Calculated properties

At the PET-OMAD-S (machine-learned potential) level, Zn3SiO5 [P4/nmm] (-0.5% biaxial strain in the (001) plane) shows a volume of 10.5 Å³/atom.

According to GFN1-xTB (tight binding), titanium (Ti) [Im-3m] has a volume of 17.7 Å³/atom. Measurements on Ti (Im-3m) find a volume of 17.68 Å³/atom (298 K, diffraction).

According to LDA, vacancy-ordered double perovskite cesium hexachlorostannate has a volume of 27.6 Å³/atom. When it is measured, the volume is 30.77 Å³/atom (diffraction).

According to r2SCAN, Nb3Ir [Pm-3n] (-1.2% biaxial strain in the (001) plane) has a volume of 16.8 Å³/atom. In experiments on unstrained Nb3Ir (Pm-3n), the volume is 16.89 Å³/atom (diffraction).

At the MACE-MPA-0+D3(BJ) (machine-learned potential) level, Mg1 Te2 Zn1 [P3m1] shows a volume of 31.0 Å³/atom.

According to ADP (force field), hcp copper (-2.4% biaxial strain in the (11-20) plane) has a volume of 11.5 Å³/atom. Measurements on unstrained Cu (Fm-3m) find a volume of 11.83 Å³/atom (diffraction).

According to PBEsol, Ga3AlB2N6 [Cm] has a volume of 12.9 Å³/atom.

According to LDA, cubic Laves phase ZrZn2 (at 6 GPa) has a volume of 14.8 Å³/atom. Experiment gives ZrZn2 (Fd-3m) at ambient pressure a volume of 16.86 Å³/atom (diffraction).

According to GFN1-xTB (tight binding), Ge3 Si13 [Cm] (-2% uniaxial strain along [100]) has a volume of 22.1 Å³/atom.

According to PBEsol, cubic GeTe [Fm-3m] has a volume of 25.7 Å³/atom. Experimentally, GeTe (Fm-3m) has a volume of 27.16 Å³/atom (diffraction).

At the AM05 level, rubidium hexafluoroantimonate (RbSbF6) [R-3] (+2.4% biaxial strain in the (10-10) plane) shows a volume of 18.4 Å³/atom.

At the PBE level, Co1 Rh1 [P-6m2] shows a volume of 12.8 Å³/atom.

According to PET-OMat-S (machine-learned potential), Co1 Fe1 Si1 [P-3m1] (+1.2% biaxial strain in the (0001) plane) has a volume of 11.1 Å³/atom.

According to r2SCAN, alpha-scandium has a volume of 24.9 Å³/atom. In experiments on it, the volume is 25.00 Å³/atom (diffraction).

At the PET-MAD-S 1.6+D3(BJ) (machine-learned potential) level, Sb4 Se3 Te3 [Pmn2_1] (-0.5% biaxial strain in the (010) plane) shows a volume of 30.4 Å³/atom.

At the vdW-DF level, Al1 As2 B1 [P-3m1] shows a volume of 20.5 Å³/atom.

According to PBE, Co1 O4 Pt2 Zn1 [P2/m] (-1% biaxial strain in the (100) plane) has a volume of 11.1 Å³/atom.

According to PET-MAD-S 1.6 (machine-learned potential), Au1 Cs2 F4 [I4/mmm] (+2.4% biaxial strain in the (001) plane) has a volume of 22.6 Å³/atom.

At the rigid-ion Morse (force field) level, Ba2 O6 Ti1 Zr1 [P4/mmm] (-2.4% biaxial strain in the (001) plane) shows a volume of 13.3 Å³/atom.

According to rev-vdW-DF2, PbBr2 [Cmce] (-1% biaxial strain in the (001) plane) has a volume of 35.8 Å³/atom. Experiment gives unstrained PbBr2 (Pnma) a volume of 30.32 Å³/atom (diffraction).

According to r2SCAN, Hg1 Mg1 S4 Zn2 [P3m1] (P3m1 order with 20% unlike pairs) has a volume of 21.8 Å³/atom.

At the PBEsol level, Bi2 Nb1 O6 [Pbca] (at 5 GPa) shows a volume of 12.6 Å³/atom. When Bi2 Nb1 O6 (Pbca) at ambient pressure is measured, the volume is 13.63 Å³/atom (295 K, diffraction).

According to PBEsol, simple cubic antimony has a volume of 28.8 Å³/atom. In the lab, it shows a volume of 31.55 Å³/atom (diffraction).

According to GFN1-xTB (tight binding), Al1 Ga2 In2 P5 [R3m] (at 1.5 GPa) has a volume of 23.0 Å³/atom.